First-principles data

Calculations on Al$_2$InSb$_3$ [#156] with PET-OMat-S (machine-learned potential) yield a formation energy of -0.12 eV per atom. Calculations on PdSeS [Pca21] (+3% uniaxial strain along [010]) with DFT-PBE yield a calculated band gap of 0.00 eV. Experimentally, unstrained PdSeS (alloy, Pbca) has a band gap of 0.65 eV. Calculations on ordered In$_{0.2}$Ga$_{0.8}$As [#44] with SevenNet-l3i5 (machine-learned potential) yield a bulk modulus of 57 GPa. With MACE-MPA-0+D3(BJ) (machine-learned potential), we obtain for ZrCl4 [P2/c] (-3% uniaxial strain along [010]) a volume of 28.0 Å³ per atom. Experimentally, unstrained ZrCl4 (P2/c) has a volume of 27.82 Å³/atom (diffraction). With DFT-PBEsol, we obtain for ordered Cd$_{0.5}$Hg$_{0.5}$S [#115] (+1% [110] uniaxial strain) a lattice constant a of 4.162 Å, a lattice constant c of 5.818 Å, a density of 6.215 g/cm³, a mean distance to the nearest neighbour of 2.534 Å, a shortest distance from Cd to its first shell of neighbours of 2.529 Å and a longest distance from Cd to its first shell of neighbours of 2.529 Å. With DFT (LDA), we obtain for rock-salt scandium monosulphide a density of states within about 0.2 eV of the Fermi level of 0.479 states/eV per atom, a mean Fermi velocity of 7.830 10⁵ m/s, a shear modulus (Hill average) of 66.22 GPa, a Young's modulus (Hill average) of 168.6 GPa, an elastic constant C11 of 304.6 GPa and an elastic constant C12 of 33.42 GPa. With DFT-PBEsol, we obtain for W$_3$TaSi$_8$ [#47] (+1% equibiaxial strain in (001)) a volume of 13.9 Å³ per atom. With r²SCAN+rVV10, we obtain for ordered SnSe$_{0.5}$Te$_{0.5}$ [#11] a volume of 29.8 Å³ per atom.